Calculated properties

- HfSeTe (space group P-6m2): PBE+D3(BJ) volume per atom 26.4 Å³/atom
- AlIn$_3$As$_4$ (space group #215): PBEsol volume per atom 27.4 Å³/atom
- GaInBN$_3$ (space group #156): PBE volume per atom 11.1 Å³/atom
- Ca$_2$CoPd$_2$Sb$_4$ (space group #139): PBE enthalpy of formation -0.61 eV per atom
- B2 YCu: PBE C44 36.18 GPa, polycrystalline Poisson's ratio ν (Hill average) 0.281, v$_L$ (polycrystal) 4.405 km s⁻¹, shear sound speed (polycrystalline) 2.433 km s⁻¹, Debye temperature Θ$_D$ from the average sound velocity 291.7 K; vs measured: C44 32.3 GPa (300 K, experiment quoted from Morris et al. 2004), Poisson's ratio 0.3 (from measured elastic constants); YCu (Pnma): Debye temperature 260 K (calorimetric, calorimetry 2-80 K)
- In2TlGaTe4 (space group I222), -2.4% biaxial strain in the (100) plane: PBEsol longest center-to-vertex distance in the In coordination polyhedron 3.510 angstrom, ε$_⊥$ (normal to the (100) plane) 1.593 %
- Ba$_2$FeTaO$_6$ (barium iron tantalate) (space group #123), -1.5% biaxial strain parallel to (001): PBE (remark: not the ground state) ε$_⊥$ (normal to the (001) plane) 1.615 %
- TiWSi (space group #189): LDA (remark: doubtful: it includes the strain energy of another functional's geometry) enthalpy of formation -0.52 eV per atom
- TiSi$_2$C$_3$ (space group #156): PBEsol near-Fermi-level density of states (DOS, window half-width ≈ 0.2 eV) 0.343 states/eV per atom
- CaBaZr2O6 (space group P4mm): WC (remark: doubtful: it includes the strain energy of another functional's geometry) E − E(P4/mmm) -9.37 meV per atom
- ZrMo$_3$S$_8$ (space group #25), +2.4% biaxial strain parallel to (010): GFN1-xTB (tight binding) (remark: doubtful: it relaxed to a cell whose proportions differ from the given one's by over 8%) volume per atom 19.4 Å³/atom
- Hf$_4$TiSe$_{10}$, freestanding sheet, under an in-plane biaxial strain of +1%: r2SCAN strain energy per atom 2.059 meV per atom, mean in-plane 2D stress (positive = tensile) 0.876 N/m